Crystal, Symmetry, System, Theory, Result, expt.
rutile VO2, -, -, PBEsol, lattice parameter along the a axis 4.540 angstrom; c 2.806 angstrom, "a = 4.551, c = 2.851 Å (rutile type)"
TaNb2C3, I4/mmm, -, PBE, lattice parameter along the a axis 3.168 angstrom; c 13.46 angstrom; calculated density 9.904 g/cm^3; average nearest-neighbour interatomic distance 2.227 angstrom; separation of the closest pair of atoms 2.221 angstrom, -
Al5GaN4P2, P31m, "lead atom occupying an aluminum lattice site (Pb_Al) (3-fold site), 6.67% Pb", PBEsol, lattice parameter along the a axis 5.920 angstrom; c 5.483 angstrom; average distance from the dopant site to its 3 nearest neighbors 2.393 angstrom; atomic volume change ΔΩ/Ω0 3.256 %, -
InAl2As2Sb, Imm2, "Ga substituting for Al (next to 4 As), 1 in 10", r²SCAN, lattice parameter along the a axis 4.204 angstrom; cell parameter along the b axis 4.233 angstrom; c 17.97 angstrom; average distance from the dopant site to its 4 nearest neighbors 2.504 angstrom; atomic volume change ΔΩ/Ω0 0.003 %, -
CGeSi4, Imm2, -, PBEsol, lattice parameter along the a axis 3.595 angstrom; cell parameter along the b axis 3.598 angstrom; c 15.54 angstrom; calculated density 3.256 g/cm^3; average nearest-neighbour interatomic distance 2.172 angstrom; separation of the closest pair of atoms 2.042 angstrom, -
ordered ZnS0.8Se0.2, R3m, "indium atom occupying a zinc lattice site (In_Zn) (site 4 of 5), 1 in 20", PBEsol, lattice parameter along the a axis 3.844 angstrom; c 47.58 angstrom; average distance from the dopant site to its 4 nearest neighbors 2.604 angstrom; atomic volume change ΔΩ/Ω0 2.233 %, -
2H-MoS2, -, "chlorine atom occupying a sulfur lattice site (Cl_S), 1 in 16", PBE+D3(BJ), lattice parameter along the a axis 3.147 angstrom; c 12.08 angstrom; average distance from the dopant site to its 3 nearest neighbors 2.507 angstrom; atomic volume change ΔΩ/Ω0 0.069 %, -
beta-Si3N4, P63/m, "In substituting for Si, 1 in 12", PBEsol, lattice parameter along the a axis 7.743 angstrom; c 2.959 angstrom; average distance from the dopant site to its 4 nearest neighbors 2.020 angstrom; atomic volume change ΔΩ/Ω0 4.794 %, -
KCl, -, "(110)-oriented slab, about 8 Å thick", PBE, lattice parameter along the a axis 3.821 angstrom; cell parameter along the b axis 5.404 angstrom; average nearest-neighbour interatomic distance 3.284 angstrom; z_max − z_min of the atomic positions 5.424 angstrom, -
AlTaO4, Cmmm, "Si substituting for Al, 1 in 4", r²SCAN, lattice parameter along the a axis 6.377 angstrom; cell parameter along the b axis 6.495 angstrom; c 2.942 angstrom; average distance from the dopant site to its 6 nearest neighbors 1.809 angstrom; atomic volume change ΔΩ/Ω0 -1.716 %, -
Hf5C2N3, C2/m, "tungsten atom occupying a hafnium lattice site (W_Hf) (site 3 of 3), 10% W", PBEsol, lattice parameter along the a axis 10.62 angstrom; cell parameter along the b axis 3.207 angstrom; c 7.822 angstrom; average distance from the dopant site to its 6 nearest neighbors 2.262 angstrom; atomic volume change ΔΩ/Ω0 -1.618 %, -
MoN, P63/mmc, "W substituting for Mo (site 1 of 2), 1 in 16", LDA, lattice parameter along the a axis 2.817 angstrom; c 11.25 angstrom; average distance from the dopant site to its 6 nearest neighbors 2.107 angstrom; atomic volume change ΔΩ/Ω0 0.144 %, -
HfSiO4, F-43m, "boron atom occupying a silicon lattice site (B_Si), 1 in 4", PBEsol, lattice parameter along the a axis 8.139 angstrom; average distance from the dopant site to its 4 nearest neighbors 1.461 angstrom; atomic volume change ΔΩ/Ω0 -3.857 %, -
AlSb, F-43m, -, r²SCAN, lattice parameter along the a axis 6.184 angstrom; calculated density 4.179 g/cm^3; average nearest-neighbour interatomic distance 2.678 angstrom; separation of the closest pair of atoms 2.678 angstrom, "a = 6.13 Å (single crystal, 300 K), density = 4.22 g/cm³ (zincblende)"
ordered GaTe0.5Se0.5, P3m1, "zinc atom occupying a gallium lattice site (Zn_Ga) (site 4 of 4), 1 in 16", PBE+D3(BJ), lattice parameter along the a axis 3.945 angstrom; c 15.92 angstrom; average distance from the dopant site to its 4 nearest neighbors 2.560 angstrom; atomic volume change ΔΩ/Ω0 -1.348 %, -
HfRu, -, "(110)-oriented slab, about 11 Å thick", PBEsol, lattice parameter along the a axis 3.203 angstrom; cell parameter along the b axis 4.529 angstrom; average nearest-neighbour interatomic distance 2.717 angstrom; z_max − z_min of the atomic positions 9.086 angstrom, -
EuY2Se4, I-42d, "calcium atom occupying an yttrium lattice site (Ca_Y), 1 in 8", PBE, lattice parameter along the a axis 8.861 angstrom; c 8.799 angstrom; average distance from the dopant site to its 8 nearest neighbors 3.101 angstrom; atomic volume change ΔΩ/Ω0 0.389 %, -
Sc5AlN6, C2/m, "oxygen atom occupying a nitrogen lattice site (O_N) (next to 6 Sc), 1 in 12", PBE, lattice parameter along the a axis 16.31 angstrom; cell parameter along the b axis 3.142 angstrom; c 5.461 angstrom; average distance from the dopant site to its 6 nearest neighbors 2.274 angstrom; atomic volume change ΔΩ/Ω0 -0.463 %, -
PtSSe, P2_1/m, -, PBE+D3(BJ), lattice parameter along the a axis 4.767 angstrom; cell parameter along the b axis 3.676 angstrom; c 6.361 angstrom, -
GeSi3O8, C2/m, "F substituting for O (site 1 of 3), 4.17% F", PBE, lattice parameter along the a axis 8.646 angstrom; cell parameter along the b axis 5.537 angstrom; c 4.344 angstrom; average distance from the dopant site to its 3 nearest neighbors 1.979 angstrom; atomic volume change ΔΩ/Ω0 2.573 %, -
GaAl3P2As2, Pm, -, PBE, lattice parameter along the a axis 5.609 angstrom; cell parameter along the b axis 3.975 angstrom; c 7.955 angstrom, -
CsAuTe, Pmma, under -2.4% of biaxial strain in the (001) plane, PBEsol, lattice parameter along the a axis 5.781 angstrom; cell parameter along the b axis 5.259 angstrom; c 7.389 angstrom, "CsAuTe (Pmma): a = 6.211, b = 5.327, c = 7.172 Å (diffraction, on the paper's own axes)"
α-MnSO4, -, -, PBE, lattice parameter along the a axis 5.325 angstrom; cell parameter along the b axis 8.177 angstrom; c 6.924 angstrom, "a = 5.267, b = 8.046, c = 6.848 Å (diffraction, on the paper's own axes)"
monoclinic ZrO2, P2_1/c, "hafnium atom occupying a zirconium lattice site (Hf_Zr), 1 in 8", PBEsol, lattice parameter along the a axis 5.124 angstrom; cell parameter along the b axis 5.208 angstrom; c 5.290 angstrom; average distance from the dopant site to its 7 nearest neighbors 2.136 angstrom; atomic volume change ΔΩ/Ω0 -0.394 %, -